intermetallic PtPdHg2 in C2/m by DFT-PBE → D(E) averaged from about 0.2 eV below to about 0.2 eV above E_F 0.409 states/eV per atom, mean magnitude of the group velocity on the Fermi surface 6.905 10⁵ m/s
barium disilicide in R-3m by r²SCAN+D4 → D(E) averaged from about 0.2 eV below to about 0.2 eV above E_F 0.295 states/eV per atom
Zr5C2N3 in R-3m, +1.5% shear strain between [11-20] and [1-100] by DFT-PBEsol → D(E) averaged from about 0.2 eV below to about 0.2 eV above E_F 0.236 states/eV per atom, E_strain 1.470 meV/atom, shear stress component 2.570 GPa
sodium tin oxide (NaSnO3) in P4mm by MS2 (remark: doubtful: the average over energy may be far from the value at the Fermi level itself, and can even change the other way) → D(E) averaged from about 0.2 eV below to about 0.2 eV above E_F 0.941 states/eV per atom
intermetallic PtCuAl2 in P2/m, +3% biaxial strain in the (001) plane by DFT-PBEsol → D(E) averaged from about 0.2 eV below to about 0.2 eV above E_F 0.345 states/eV per atom, mean magnitude of the group velocity on the Fermi surface 7.125 10⁵ m/s, E_strain 20.30 meV/atom, mean in-plane stress (negative in compression) 7.407 GPa
intermetallic WOs2Al in Fm-3m by WC → D(E) averaged from about 0.2 eV below to about 0.2 eV above E_F 0.704 states/eV per atom, mean magnitude of the group velocity on the Fermi surface 3.346 10⁵ m/s
TiNbGe4 in Amm2 by DFT-PBE → D(E) averaged from about 0.2 eV below to about 0.2 eV above E_F 0.562 states/eV per atom
intermetallic MoNi in P-6m2 by DFT-PBEsol → D(E) averaged from about 0.2 eV below to about 0.2 eV above E_F 0.966 states/eV per atom, mean magnitude of the group velocity on the Fermi surface 4.429 10⁵ m/s, orientationally averaged unscreened plasma frequency 6.952 eV, unscreened plasma energy in the basal plane 7.334 eV, Drude plasma energy ħω_p along the c axis 6.115 eV, orientationally averaged ρλ figure of merit 5.594 10⁻¹⁶ Ω m²
titanium tungsten sodium sulfide (TiWNa2S4) in P3m1, at 1 GPa by DFT-PBE (remark: doubtful) → D(E) averaged from about 0.2 eV below to about 0.2 eV above E_F 0.457 states/eV per atom, largest local magnetic moment (spin contribution) 0.478 Bohr magnetons
copper(II) bromide in P-3m1 by DFT-PBE (remark: doubtful: a missing or small moment may come from starting with too little spin, or none) → D(E) averaged from about 0.2 eV below to about 0.2 eV above E_F 1.955 states/eV per atom, mean magnitude of the group velocity on the Fermi surface 1.461 10⁵ m/s, largest local magnetic moment (spin contribution) 0.000 Bohr magnetons; vs experimental value: CuBr2 (C2/m): ordered moment = 0.39 μB (for Cu, 1.8 K, neutron powder diffraction)
intermetallic NiFe in Pm-3m by DFT-PBEsol → D(E) averaged from about 0.2 eV below to about 0.2 eV above E_F 1.570 states/eV per atom, mean magnitude of the group velocity on the Fermi surface 2.418 10⁵ m/s, spin polarization around the Fermi energy -81.51 %, largest local magnetic moment (spin contribution) 2.692 Bohr magnetons, total energy with respect to the CuPt structure type 92.58 meV/atom; vs experimental value: Fe0.5Ni0.5 (alloy, Fm-3m): ordered moment = 2.54 μB (single crystal, for Fe, 300 K, disordered, neutron scattering)
Zr2PbO3 in P-6m2 by PW91 → D(E) averaged from about 0.2 eV below to about 0.2 eV above E_F 0.639 states/eV per atom
AgInAu2Sn in P3m1, +2.4% biaxial strain in the (10-10) plane by PBE+SOC → D(E) averaged from about 0.2 eV below to about 0.2 eV above E_F 0.370 states/eV per atom
TaTiSiGe in Pmm2 by DFT-PBEsol → D(E) averaged from about 0.2 eV below to about 0.2 eV above E_F 0.476 states/eV per atom
Ni2GeSi in P2_1, -2% biaxial strain in the (001) plane by DFT-PBEsol → D(E) averaged from about 0.2 eV below to about 0.2 eV above E_F 0.373 states/eV per atom, E_strain 4.288 meV/atom, mean in-plane stress (negative in compression) -2.752 GPa
intermetallic W4Mo in I4/mmm by DFT-PBE → D(E) averaged from about 0.2 eV below to about 0.2 eV above E_F 0.487 states/eV per atom, orientationally averaged unscreened plasma frequency 7.365 eV, unscreened plasma energy in the basal plane 7.433 eV, Drude plasma energy ħω_p along the c axis 7.228 eV, orientationally averaged ρλ figure of merit 8.181 10⁻¹⁶ Ω m², resistivity–mean free path product in the basal plane 8.025 10⁻¹⁶ Ω m²
GePb2C3 in P3m1 by DFT (LDA) → D(E) averaged from about 0.2 eV below to about 0.2 eV above E_F 0.295 states/eV per atom
α-Ti in P63/mmc, -2.4% biaxial strain in the (10-10) plane by rev-vdW-DF2 → D(E) averaged from about 0.2 eV below to about 0.2 eV above E_F 1.113 states/eV per atom, mean magnitude of the group velocity on the Fermi surface 2.560 10⁵ m/s
rock-salt HfN in Fm-3m by TPSS → D(E) averaged from about 0.2 eV below to about 0.2 eV above E_F 0.306 states/eV per atom, mean magnitude of the group velocity on the Fermi surface 10.85 10⁵ m/s, orientationally averaged unscreened plasma frequency 9.221 eV, orientationally averaged ρλ figure of merit 6.589 10⁻¹⁶ Ω m²; vs experimental value: HfN (Fm-3m): plasma energy = 8.09 eV (film, 295 K, Drude-Lorentz fit to published optical spectra)
Ge2Si2C in R3m by optB86b-vdW → D(E) averaged from about 0.2 eV below to about 0.2 eV above E_F 0.144 states/eV per atom
Fe6CoNi in Amm2, +1% biaxial strain in the (001) plane by DFT (r2SCAN) → D(E) averaged from about 0.2 eV below to about 0.2 eV above E_F 0.590 states/eV per atom, spin polarization around the Fermi energy -57.96 %, largest local magnetic moment (spin contribution) 2.805 Bohr magnetons
intermetallic In2Al5 in I4/mmm by r²SCAN+rVV10 → D(E) averaged from about 0.2 eV below to about 0.2 eV above E_F 0.365 states/eV per atom
PbTiO2Te in Pmm2 by DFT-PBEsol (remark: doubtful) → D(E) averaged from about 0.2 eV below to about 0.2 eV above E_F 0.113 states/eV per atom
hafnium vanadium titanium oxide (HfVTiO6) in P3m1, at 5 GPa by DFT (LDA) → D(E) averaged from about 0.2 eV below to about 0.2 eV above E_F 0.300 states/eV per atom, spin polarization around the Fermi energy 99.99 %, largest local magnetic moment (spin contribution) 0.986 Bohr magnetons